Simulation summary

| Crystal | Symmetry | System | Functional | Remark | Calculated band gap [eV] | experiment |
|---|---|---|---|---|---|---|
| AsFCl2 | Cm | at 2 GPa | optB88-vdW | - | 3.11 | - |
| zinc monoselenide (ZnSe) | R3m | biaxially strained by +1.5% in the (0001) plane | PBEsol | - | 1.13 | unstrained ZnSe (cubic, F-43m): band gap 2.67 eV (300 K) |
| AlSH | P1 | - | GW (G0W0@LDA) | - | 3.17 | - |
| fluorite zirconium(IV) oxide | - | - | PBEsol | - | 3.32 | band gap 5.8 eV (cubic fluorite, indirect) |
| C2H6N10S2 | P-1 | - | HSEsol | - | 3.38 | - |
| discandium trisulfide (Sc2S3) | Fddd | -1.6% uniaxial strain parallel to [001] | HSE06 | - | 1.88 | unstrained Sc2S3 (Fddd): band gap 2.8 eV |
| Ag3CoCu6Al2 | Cm | cell parameters taken from Ru3CoCu6Al2 | HSE03 | - | 0.00 | - |
| TiSTe | P3m1 | +3.6% (0001) biaxial strain, out-of-plane dimension fixed | HSE03 | doubtful: the gap is so narrow that the bands may be crossed or inverted | 0.12 | - |
| calcium indium oxide (CaIn2O4) | I4/mmm | - | DSH | - | 2.70 | CaIn2O4 (orthorhombic, Pnma): band gap 3.88 eV (powder, diffuse reflectance) |
| MgSbTe2Br | C2/m | on the lattice of MgSbTe2I | evGW@r²SCAN | - | 2.14 | - |
| ruthenium monophosphide (RuP) | Pnma | - | optB88-vdW | - | 0.00 | - |
| InCuFe2S4 | I-42m | biaxially strained by -0.75% in the (001) plane | PBEsol+DMFT | - | 0.00 | - |